Calculations on Pb2Si3C2Ge3 (space group R3m) with DFT (PBE) yield a volume of 20 Å³ per atom. With PET-OMAD-S (machine-learned potential), we obtain for Ga1 In2 N4 Sc1 (space group Cm) (at 5 GPa) a volume of 14 Å³ per atom. Calculations on B2 MgAu (+3% (111) biaxial strain, out-of-plane dimension fixed) with PET-OMat-S (machine-learned potential) (remark: without LO-TO splitting) yield a highest zone-center phonon frequency of 180 cm⁻¹. With DFT (r2SCAN), we obtain for Co1 Pd1 Si2 (space group P4/mmm) (remark: doubtful: it includes the strain energy of another functional's geometry) a formation energy of -0.2 eV per atom. Calculations on CdZnTe2 (space group R3m) with DFT (PBEsol) yield a density of 5.797 g/cm³, a mean distance to the nearest neighbour of 2.677 Å, a lattice constant a of 4.432 Å, a lattice constant c of 21.87 Å and a mean distance from the Te site to its 4 nearest neighbours of 2.723 Å. With DFT (PBEsol), we obtain for Cd1 Hg1 S4 Zn2 (space group P3m1) (+1% biaxial strain parallel to (0001)) a hole mass (harmonic mean over directions) of 0.390 m_e, an energy relative to the unstrained cell of 1.327 meV/atom and a mean in-plane stress, positive in tension of 1.071 GPa. With HSEsol, we obtain for cinnabar-type mercury selenide (space group P3_221) a computed band gap of 1.1 eV. Experiment gives HgSe (F-43m) a band gap of 0.0 eV (zero-gap material). With r²SCAN+rVV10, we obtain for Ge1 O2 Sn1 (space group P4/nmm) (remark: without LO-TO splitting) a highest zone-center phonon frequency of 556 cm⁻¹. Calculations on Bi1 Co1 (space group P6_3/mmc) with DFT (r2SCAN) yield a volume of 18 Å³ per atom. With DFT (PBEsol), we obtain for C2 Hf1 Si1 (space group P6_3mc) (-0.8% biaxial strain parallel to (0001)) a computed band gap of 0.8 eV. Calculations on Mn1 O3 V1 (space group R3c) with DFT (PBEsol) yield a net magnetic moment of 0.0 μB per atom. Calculations on Hf2W2AlC3 (space group P-3m1) with DFT (r2SCAN) yield a lattice constant a of 3.201 Å, a lattice constant c of 23.83 Å, a density of 12.37 g/cm³, a mean distance to the nearest neighbour of 2.272 Å, a shortest distance from C to its first shell of neighbours of 2.100 Å and a longest distance from C to its first shell of neighbours of 2.335 Å. With DFT (LDA), we obtain for HgMg2S2Se (space group P3m1) a computed smallest direct gap of 0.845 eV. With DFT (PBEsol), we obtain for Li5In4 (space group P-3m1) a density of states within about 0.2 eV of the Fermi level of 0.165 states/eV per atom. With HSE06@PBE, we obtain for an isolated sheet of Ge2 S3 Se5 Sn2 (-2.4% equibiaxial in-plane strain) (remark: doubtful) an ionization potential of 6.1 eV. Calculations on Ti1 Zn2 (space group P6_3/mmc) (uniaxial strain ∥ [11-20]: -1.5%) with PET-OMat-S (machine-learned potential) yield an energy relative to the unstrained cell of 1.760 meV/atom and a uniaxial stress, positive in tension of -2.471 GPa. With r²SCAN+rVV10, we obtain for NbSeTe (space group P3m1) a density of states within about 0.4 eV of the Fermi level of 0.715 states/eV per atom. With DFT (PBE), we obtain for HfW2N3 (space group P2/m) (remark: doubtful: it relaxed to a cell whose proportions differ from the given one's by over 8%) a density of states within about 0.4 eV of the Fermi level of 0.534 states/eV per atom. With SevenNet-0 (machine-learned potential), we obtain for Cu4 In7 Sb1 (space group R3m) a shear modulus (Hill average) of 10.42 GPa, a Young's modulus (Hill average) of 29.45 GPa, an elastic constant C11 of 71.24 GPa, an elastic constant C12 of 48.80 GPa, an elastic constant C13 of 49.52 GPa and an elastic constant C33 of 68.80 GPa. With DFT (PBEsol), we obtain for Hf2 Pd1 (space group I4/mmm) (remark: doubtful) a density of states within about 0.2 eV of the Fermi level of 0.594 states/eV per atom and a mean Fermi velocity of 4.847 10⁵ m/s. Calculations on Al1 Hf1 N3 Ti3 (space group P-3m1) (uniaxial strain ∥ [0001]: +3.6%) with DFT (LDA) yield a lattice constant a of 2.972 Å, a lattice constant c of 24.34 Å, a density of 6.974 g/cm³, a mean distance to the nearest neighbour of 2.195 Å, a shortest distance from Ti to its first shell of neighbours of 2.055 Å and a longest distance from Ti to its first shell of neighbours of 2.129 Å. With DFT (PBE), we obtain for aluminum antimonide (AlSb) (space group F-43m) a volume of 30 Å³ per atom. Experimentally, AlSb (F-43m) has a volume of 28.86 Å³/atom (diffraction). With DFT (PBEsol), we obtain for In3 Te4 (space group Fd-3m) (remark: without LO-TO splitting) a highest zone-center phonon frequency of 148 cm⁻¹. Calculations on nickel diarsenide (NiAs2) (space group C2/c) with PET-OMat-S (machine-learned potential) yield a volume of 18 Å³ per atom. Experimentally, NiAs2 (Pnnm) has a volume of 16.29 Å³/atom (diffraction). With MEAM (force field), we obtain for Ti3Ni3Al2 (space group Pm) a lowest optical phonon at the zone centre (negative if imaginary) of 97.88 cm⁻¹. With DFT (LDA), we obtain for rock-salt SrO (space group Fm-3m) a shear modulus (Hill average) of 63.68 GPa, a Young's modulus (Hill average) of 158.6 GPa, an elastic constant C11 of 207.5 GPa, an elastic constant C12 of 51.75 GPa and an elastic constant C44 of 55.66 GPa. Experimentally, it has a shear modulus of 58.7 GPa, a Young's modulus of 143 GPa (cubic, polycrystal, 293 K), a C11 of 173 GPa (NaCl type, single crystal, 298 K, adiabatic), a C12 of 43.5 GPa (cubic, single crystal, 300 K) and a C44 of 59 GPa (cubic, single crystal, 300 K). Calculations on an isolated sheet of Ca1 O4 Sn3 with vdW-DF-cx (remark: doubtful) yield an electron affinity of 2.7 eV. Calculations on Ga2 S1 Se1 (space group P-6m2) (uniaxial strain ∥ [11-20]: -2.4%, transverse dimensions constant) with PBE+D3(BJ) yield a computed smallest direct gap of 1.234 eV. Calculations on N3 Nb1 Ta2 (space group P3) with RPBE (remark: doubtful: the average over energy may be far from the value at the Fermi level itself, and can even change the other way) yield a density of states within about 0.4 eV of the Fermi level of 0.122 states/eV per atom. Calculations on Al4 As2 P1 Sb1 (space group Pm) (uniaxial strain ∥ [001]: -0.75%) with GFN1-xTB (tight binding) yield an energy relative to the unstrained cell of 0.262 meV/atom and a uniaxial stress, positive in tension of -0.536 GPa. With rev-vdW-DF2, we obtain for O6 Sn1 Sr2 Ti1 (space group I4/m) (uniaxial strain ∥ [001]: +3%) a computed band gap of 2.7 eV. With DFT (PBEsol), we obtain for Al1 Ga1 In1 O6 Sc1 (space group R3) (uniaxial strain ∥ [0001]: +0.75%) (remark: doubtful) a hole mass (harmonic mean over directions) of 3.760 m_e.